First-principles data

Task: estimate the MACE-MPA-0 (machine-learned potential) result for TaK2F4Cl2 [P4/mmm] (remark: without LO-TO splitting).
Answer: top zone-centre optical mode 476 1/cm

Q: What does DFT (LDA) give for FeHf6TeS [P-6]?
A: The electronic density of states near the Fermi level (within about 0.2 eV) is 0.700 states/eV per atom.

Task: estimate the GFN1-xTB (tight binding) result for Ga5InNAs5 [P3m1] (remark: without LO-TO splitting).
Answer: top zone-centre optical mode 462 1/cm

Q: What does DFT (LDA) give for GeSe [F-43m]?
A: The volume per atom is 30.2 A^3/atom.
In the lab, GeSe (Pnma) shows a volume of 22.57 Å³/atom (diffraction).

Task: estimate the DFT-r2SCAN result for PbS [Fm-3m] (in the unit cell of BaS).
Answer: mean NN distance 3.211 Å and mean distance between the lead site and the 6 closest atoms 3.211 Å

Q: What does DFT-PBEsol give for TiZrSr2O6 [Amm2]?
A: The volume per atom is 13.2 A^3/atom.

Task: estimate the DFT-PBEsol result for Sn2CaSrO6 [Imm2].
Answer: conduction-band effective mass 0.35 m0

Task: estimate the DFT-PBEsol result for Zn2STe [P3m1].
Answer: volume per atom 24.0 A^3/atom

Task: estimate the DFT (LDA) result for Ga2PSb [P-4m2] (remark: without LO-TO splitting).
Answer: top zone-centre optical mode 333 1/cm

Task: estimate the rigid-ion Morse (force field) result for SnTiCa2O6 [P4/mmm].
Answer: min. optical phonon freq. at Γ (imag. as negative) -188.4 1/cm

Q: What does DFT-PBE give for Sr2HfTiO6 [I4/m]?
A: The min. optical phonon freq. at Γ (imag. as negative) is -36.24 1/cm, the relative permittivity ε_r (electronic contribution, averaged over directions) is 5.196, the orientationally averaged refractive index in the long-wavelength limit is 2.279 and the signed birefringence (n_ε − n_ω) is 0.015.

Task: estimate the DFT-PBE result for LT-PtTiGe (-0.5% isotropic strain within the (111) plane).
Answer: volume per atom 17.9 A^3/atom

Task: estimate the DFT-PBE result for CdCoDy4 [F-43m].
Answer: lattice parameter a 13.42 Å

Q: What does DFT (LDA) give for CdPbPF [P4/nmm]?
A: The conduction-band effective mass is 0.24 m0.

Task: estimate the WC result for thenardite (Na2SO4) [Fddd] (+3% biaxial strain in the (001) plane).
Answer: volume per atom 13.4 A^3/atom
When unstrained Na2SO4 (Fddd) is measured, the volume is 12.67 Å³/atom (diffraction).

Task: estimate the r2SCAN0+D4 result for NdNaS2 [R-3m] (-1% isotropic strain within the (0001) plane).
Answer: magnetic moment per atom 0.75 μ_B/atom

Task: estimate the r2SCAN+D3(BJ) result for ZnSn5O6 [Cm] (at 10 GPa).
Answer: lattice parameter a 9.821 Å, unit-cell parameter b 5.204 Å, length of lattice vector c 6.775 Å, density 7.327 g/cm³, mean NN distance 2.096 Å and mean distance between the zinc site and the 4 closest atoms 2.024 Å

Task: estimate the DFT-PBEsol result for fct PtCo (antiferromagnetic order between adjacent (110) planes).
Answer: volume per atom 12.5 A^3/atom
In experiments on PtCo (P4/mmm), the volume is 13.34 Å³/atom (diffraction).

Q: What does DFT-r2SCAN give for hexagonal MgCsCl3 [P6_3/mmc]?
A: The directionally averaged hole effective mass (harmonic mean) is 2.328 m0.

Q: What does GFN1-xTB (tight binding) give for CuAgBr2 [P3m1] (+1% isotropic strain within the (0001) plane)?
A: The strain energy is 0.822 meV per atom and the mean biaxial stress (tension positive) is 0.472 GPa.

Q: What does RPBE give for Sn2GeSi [Cm] (+1.6% uniaxial strain along [100])?
A: The electronic density of states near the Fermi level (within about 0.4 eV) is 0.068 states/eV per atom.

Task: estimate the GFN1-xTB (tight binding) result for Ga2PAs [P3m1].
Answer: min. optical phonon freq. at Γ (imag. as negative) 59.25 1/cm

Task: estimate the DFT (LDA) result for AlPbGeH [P3m1] (uniaxial [0001] strain of -1.5%).
Answer: strain energy 0.414 meV per atom and tension-positive uniaxial stress -0.684 GPa

Q: What does PET-OMat-S (machine-learned potential) give for β-Ge3N4 (-1% isotropic strain within the (0001) plane)?
A: The strain energy is 3.137 meV per atom and the mean biaxial stress (tension positive) is -4.008 GPa.